Simulation summary

tetragonal Rh2CoPb [I4/mmm] by LDA -> cell volume per atom 14.5 Å³/atom
Ba2CaAu [Pmmn] by PET-OMAD-S (machine-learned potential) -> formation energy per atom -0.32 eV/atom
tetragonal NiGeSe2 [P4/nmm] by LDA -> formation energy per atom 0.09 eV/atom
monoclinic Ag2Sb2MnS6 [C2/m] by HSE06 -> calculated band gap 0.00 eV
triclinic C5H4N2O3Se2 [P-1], external pressure of 2 GPa by rVV10 -> calculated band gap 1.78 eV
monoclinic Ru2CuAl [P2/m] by r²SCAN (remark: doubtful) -> average electron speed at the Fermi level 2.995 10⁵ m/s
orthorhombic Fe3Rh2PdNi6 [Pmm2] by r²SCAN -> net magnetization 1.30 μ_B/atom
orthorhombic Ta2WCo5Ni4 [Pmm2] by v2-sregTM -> average DOS within approximately ±0.4 eV of the Fermi level 0.605 states/eV per atom
NpAsS [P4/nmm], +1.5% biaxial strain in the (001) plane by r²SCAN -> cell volume per atom 22.0 Å³/atom
trigonal ordered Mg0.25Cd0.75S0.25Se0.75 [P3m1], under biaxial strain of -1.5% in the (0001) plane by r2SCAN+rVV10 -> calculated band gap 1.45 eV
cubic KPN2 [Fd-3m] by PBEsol -> cell volume per atom 12.9 Å³/atom
trigonal Mg2VO3 [P-3m1] by LDA -> average DOS within approximately ±0.2 eV of the Fermi level 0.287 states/eV per atom
In2AsP [Pmn21] by GFN1-xTB (tight binding) -> cell volume per atom 27.2 Å³/atom
Co2AuSn [P4/mmm], +2% biaxial strain in the (100) plane, other dimensions held by PET-OMat-S (machine-learned potential) -> E_strained − E_unstrained 10.92 meV atom⁻¹, mean in-plane stress σ∥ (positive = tensile) 5.573 GPa
Ti2InN MAX phase by WC -> average DOS within approximately ±0.2 eV of the Fermi level 0.554 states/eV per atom
C12H14N4O6Cd [P-1] by r²SCAN -> me* 1.77 m₀
orthorhombic CdSnO2 [Pmm2], external pressure of 8 GPa by r2SCAN+D3(BJ) -> cell volume per atom 14.8 Å³/atom
cubic tetracobalt nitride (Co4N) [Pm-3m], +1% [001] uniaxial strain by PBEsol+DMFT -> largest local d moment surviving at long times in the paramagnet 1.708 μB, largest instantaneous d-shell moment m_inst 1.909 μB
trigonal RbCaSbBr6 [P312] by HSE06 -> cell volume per atom 40.4 Å³/atom
MgZn2WN4 [I-42m] by mBJ -> me* 0.82 m₀
tetragonal ordered Mg0.5Zn1.5La [P4/mmm], shear strain of +4.5% between the [110] and [001] directions by rev-vdW-DF2 -> calculated band gap 0.00 eV
trigonal CsLiZrF6 [P312] by HSE06 -> length of lattice vector a 5.505 Å, lattice constant c 6.515 Å, crystallographic density Dx 3.350 g/cc, average nearest-neighbour interatomic distance 2.133 Å
monoclinic CrPt2 [Cm], lattice fixed to that of CrIr2 by PBEsol (remark: doubtful) -> net magnetization 0.04 μ_B/atom
monoclinic Fe5Co3NiPd [Cm], +0.75% [010] uniaxial strain by SevenNet-0 (machine-learned potential) -> cell volume per atom 11.9 Å³/atom
Y3Pd4As4 [Immm] by PET-OMat-S (machine-learned potential) -> formation energy per atom -0.99 eV/atom
trigonal HfV2SiC4 [P3m1] by AM05 (remark: doubtful: it includes the strain energy of another functional's geometry) -> formation energy per atom 0.04 eV/atom
triclinic CuMnO2 [P-1], +1% [100] uniaxial strain, lateral dimensions fixed by PBEsol -> maximum local spin moment 3.488 μB, E_strained − E_unstrained 0.668 meV atom⁻¹, uniaxial stress σ (positive in tension) 2.336 GPa [experiment: unstrained CuMnO2 (triclinic low-temperature crednerite (C-1 setting), P-1): ordered moment = 3.03 μB (for Mn, 4 K, neutron powder diffraction)]
tetragonal MgScRhPt [P4/nmm] by PBEsol+DMFT -> largest local d moment surviving at long times in the paramagnet 0.056 μB, largest instantaneous d-shell moment m_inst 1.092 μB, ratio of the quasiparticle effective mass to the band mass 1.050
tetragonal V2CrMn [P4/mmm] by HISS -> calculated band gap 0.00 eV
PtNiSi [P4/nmm] by TPSS (remark: doubtful: it includes the strain energy of another functional's geometry) -> formation energy per atom -0.67 eV/atom
monoclinic Pd8Ge2Bi [C2/m] by r²SCAN -> crystallographic density Dx 11.29 g/cc, average nearest-neighbour interatomic distance 2.513 Å, length of lattice vector a 14.92 Å, b-axis length 3.942 Å, lattice constant c 6.462 Å, lattice angle β of the conventional cell 111.1 °
trigonal Sc3Pd2Cu [P-3m1] by HSE06 -> average DOS within approximately ±0.4 eV of the Fermi level 0.531 states/eV per atom